| Formula | Symmetry | Case | experiment | Theory | Volume [Å³ per atom] |
|---|---|---|---|---|---|
| In4GaP3As2 | R3m | -1.5% uniaxial strain along [11-20] | - | PBEsol | 25 |
| hexagonal Nb4ZnGeC2 | P-6m2 | - | - | PBEsol | 14 |
| B2 PdCu | - | - | volume 13.34 Å³/atom (diffraction) | HSE06 | 14 |
| C15b MgLaNi4 | - | - | - | PET-OMat-S (machine-learned potential) | 15 |
| tetragonal Sr-Hf-Pd compound SrHfPd2 | P4/mmm | - | - | rVV10 | 22 |
| hexagonal LaPtSb (lanthanum platinum antimonide) | P63mc | - | - | r2SCAN | 26 |
| orthorhombic SrSnO3 (strontium tin oxide) | Cmcm | +0.8% strain applied along the [100] axis | unstrained SrSnO3 (Pnma): volume 13.13 Å³/atom (diffraction) | PBEsol+D3 | 13 |
| monoclinic Zr-Cr-Mn-Fe compound Zr2CrMnFe2 | C2/m | - | - | SevenNet-0 (machine-learned potential) | 15 |
| B19 VPt | Pmma | - | VPt (P4/mmm): volume 14.08 Å³/atom (diffraction) | LAK | 14 |
| cubic Nb-Cr-Mn compound Nb2CrMn | Fm-3m | +2% strain applied along the [001] axis | - | LDA | 14 |
| orthorhombic W-Ru-Ir-Rh compound WRuIrRh | F222 | - | - | PBEsol | 14 |
| orthorhombic Ta-Cd compound Ta3Cd | Cmmm | - | - | PET-OMAD-S (machine-learned potential) | 18 |
| hexagonal Xe | P63/mmc | pressure: 3 GPa | - | SCAN+rVV10 | 44 |
| triclinic Cs2V2TeSSe4 | P1 | - | - | LDA | 29 |
| monoclinic VW2CN2 | C2 | pressure: 5 GPa | - | r2SCAN | 10 |
| cubic VPd3Se4 (vanadium palladium selenide) | P-43m | - | - | vdW-DF-cx | 24 |
| tetragonal Ba2ScO4 (barium scandium oxide) | I4/mmm | - | - | HSE06 | 16 |
| In2TeS | Pmn21 | - | - | PET-OMAD-S (machine-learned potential) | 27 |
| In4Ga3P2As5 | R3m | - | - | PET-OMAD-S (machine-learned potential) | 25 |
| orthorhombic Ca-Sc-Ni-Al compound CaScNi2Al4 | Amm2 | - | - | MACE-MPA-0 (machine-learned potential) | 17 |
| CsK2Au3 | P4/mmm | - | - | PET-OMat-S (machine-learned potential) | 35 |
| rhombohedral AsOF | R-3m | - | - | PBEsol | 13 |
| Heusler YCu2In | - | - | volume 17.98 Å³/atom (diffraction) | r2SCAN | 18 |
| HfTiSe2Te2 | P2/m | +1% uniaxial strain along [010] | - | optB88-vdW | 27 |
| Al2SeS | R3m | - | - | PBEsol | 19 |
| orthorhombic Sc4AsP2Te | Cmmm | - | - | MACE-MPA-0 (machine-learned potential) | 21 |
| monoclinic LuDyO4 (lutetium dysprosium oxide) | Cm | - | - | PBEsol | 12 |
| rhombohedral SrZnO2 (strontium zinc oxide) | R-3m | -2% (10-10) biaxial strain | unstrained SrZnO2 (Pnma): volume 13.90 Å³/atom (diffraction) | PBEsol | 18 |
| tetragonal Sr4Ir4AlCdSi2 | I4mm | - | - | HSE06 | 24 |
| monoclinic Cu2SiTe3 | Cm | - | - | SevenNet-0 (machine-learned potential) | 27 |
| monoclinic BaHBrCl | Pm | pressure: 4 GPa | - | r2SCAN+SOC | 24 |
| 1T-NbTe2 | - | +1.5% strain applied along the [11-20] axis | unstrained NbTe2 (C2/m): volume 26.20 Å³/atom (diffraction) | optB86b-vdW | 27 |